Calculated properties

According to DFT-HSE06, the (110) face of SrV3O8 [C2/m] (4.7 Å film) has a largest single-site spin moment (m_max) of 0.847 μ_B.
At the HISS level, FeWO4Cl [P4/nmm] (remark: not the ground state) shows a largest single-site spin moment (m_max) of 4.186 μ_B.
At the r2SCAN+rVV10 level, FeSO4F [C2/c] (remark: not the ground state) shows a largest single-site spin moment (m_max) of 4.136 μ_B. Experimentally, FeSO4F (C2/c) has an ordered moment of 4.32 μB (for Fe, 2 K, neutron powder diffraction).
According to vdW-DF2, Rb2VF4 [I4/mmm] has a largest single-site spin moment (m_max) of 2.676 μ_B.
According to DFT (LDA), Mn_Ti in K2TiSnO6 [P4mm] (1 in 4) has a largest single-site spin moment (m_max) of 0.000 μ_B.
According to DFT-r2SCAN, the (110) face of TiVCoAl [F-43m] (8.4 Å film) (remark: doubtful) has a largest single-site spin moment (m_max) of 2.341 μ_B.
At the DFT-HSE06 level, La2GdAl3F18 [Immm] shows a largest single-site spin moment (m_max) of 6.840 μ_B.
At the DFT-r2SCAN level, NaSr2RuO6 [P2_1/c] shows a largest single-site spin moment (m_max) of 0.617 μ_B.
According to DFT-HSE06, the (10-10) face of K2MnGeF6 [R-3] (7.0 Å film) has a largest single-site spin moment (m_max) of 4.245 μ_B.
According to r2SCAN+rVV10, BaFe2B2O7 [R32] (remark: not the ground state) has a largest single-site spin moment (m_max) of 3.848 μ_B.
At the optB88-vdW+U level, VCrGe2O8 [Imm2] shows a largest single-site spin moment (m_max) of 2.842 μ_B.
According to DFT-r2SCAN, Re_Mg in alpha-magnesium sesquicarbide (1 in 16) (remark: doubtful) has a largest single-site spin moment (m_max) of 0.368 μ_B.